Simulation summary

antifluorite potassium telluride, +2% uniaxial strain along [001] | r2SCAN | average electron effective mass: 0.32 m₀
D022 niobium trialuminide (space group I4/mmm), at 15 GPa | LDA (remark: doubtful) | density of states N(E) averaged over approximately E_F ± 0.2 eV: 0.116 states/eV per atom
NbZrN₂ (space group P6̄m2) | r2SCAN | volume: 11 Å³ per atom
GaAl2PAs2 (space group I-4m2) | PBEsol | C13: 56.57 GPa | C33: 113.1 GPa | C44: 54.88 GPa | ν (Hill average): 0.263 | empirical-model Hv: 6.454 GPa | polycrystalline longitudinal elastic wave velocity v_l: 5.894 km/s
PbFCl-type BaFCl | PET-OMAD-S (machine-learned potential) | volume: 23 Å³ per atom; vs experiment: volume = 23.56 Å³/atom (diffraction)
B2 CdCa | PET-MAD-S 1.6 (machine-learned potential) | volume: 28 Å³ per atom
InCu₂Au (space group P3m1) | PET-OMat-S (machine-learned potential) (remark: doubtful: it relaxed to a cell whose proportions differ from the given one's by over 8%) | lowest optical phonon frequency at Γ (imaginary shown as negative): 58.17 1/cm
AlCuTi₂ (space group P4/mmm) | r2SCAN | volume: 15 Å³ per atom
AgZn₂La₃ (space group P3̄m1) | PBE (remark: doubtful: it includes the strain energy of another functional's geometry) | formation energy per atom: -0.2 eV atom⁻¹
cubic indium phosphide (space group F4̄3m), +1.2% uniaxial strain along [110] | PET-MAD-S 1.6 (machine-learned potential) | energy relative to the unstrained structure: 0.741 meV per atom | σ (uniaxial, tension positive): 0.867 GPa
AuCu3-type Pt₃Y | PBEsol | volume: 17 Å³ per atom; vs experiment: volume = 16.93 Å³/atom (diffraction)
zircon-type yttrium phosphate | PBEsol | unit-cell edge length a: 6.883 Å | cell length c: 6.006 Å | crystal density: 4.292 g/cc | average distance from each atom to its closest neighbor: 1.673 Å; vs experiment: a = 6.88, c = 6.03 Å (xenotime), density = 4.25 g/cm³ (xenotime)
zincblende cadmium telluride (space group F4̄3m), +2.4% biaxial strain in the (001) plane | GW (G₀W₀@PBE) | computed minimum direct band gap: 1.237 eV; vs experiment: unstrained CdTe (zincblende, F-43m): band gap = 1.4 eV
HgTe (space group F-43m), at 2 GPa | PBEsol0 | computed minimum direct band gap: 0.513 eV; vs experiment: HgTe (zincblende, F-43m) at ambient pressure: band gap = 0.0 eV (298 K, zero-gap, direct)
TiNbRu2 (space group P4/mmm) | LDA | density of states N(E) averaged over approximately E_F ± 0.2 eV: 0.786 states/eV per atom | mean magnitude of the group velocity on the Fermi surface: 3.392 10⁵ m/s
BaZn (space group Pm-3m) | revPBE+D3(BJ) | volume: 33 Å³ per atom
rocksalt lead sulfide, +1.2% biaxial strain in the (001) plane | GW (G₀W₀@PBE) | computed band gap: 0.8 eV; vs experiment: unstrained PbS (Fm-3m): band gap = 0.41 eV (bulk)
hexagonal Na3P (space group P63/mmc) | r2SCAN | lowest optical phonon frequency at Γ (imaginary shown as negative): 74.24 1/cm
MoTiN₂ (space group P6̄m2) | PBEsol (remark: doubtful) | resistivity ρ at 300 K: 43 μΩ cm
AgI (space group F-43m) | PBEsol | C44: 9.82 GPa | ν (Hill average): 0.412 | polycrystalline longitudinal elastic wave velocity v_l: 2.724 km/s | shear sound speed (polycrystalline): 1.056 km/s | elastic Debye temperature θ_D: 110.5 K; vs experiment: longitudinal speed of sound = 2.28 km/s (B3, polycrystal), transverse speed of sound = 0.86 km/s (B3, polycrystal), Debye temperature = 134 K (zincblende); AgI (wurtzite, P63mc): Poisson's ratio = 0.413 (298 K, Hill average of measured single-crystal constants, ultrasonic pulse)
barium disilicide (space group R3̄m) | PET-OMAD-S (machine-learned potential) | volume: 26 Å³ per atom; vs experiment: BaSi2 (P-3m1): volume = 25.20 Å³/atom (diffraction)
magnesium silver antimonide (space group F4̄3m), at 1.5 GPa | LDA | density of states N(E) averaged over approximately E_F ± 0.2 eV: 0.153 states/eV per atom | mean magnitude of the group velocity on the Fermi surface: 7.289 10⁵ m/s
AgCuPt (space group F-43m) | PBE | volume: 17 Å³ per atom
half-Heusler CdLiN (space group F4̄3m) | LDA | volume: 12 Å³ per atom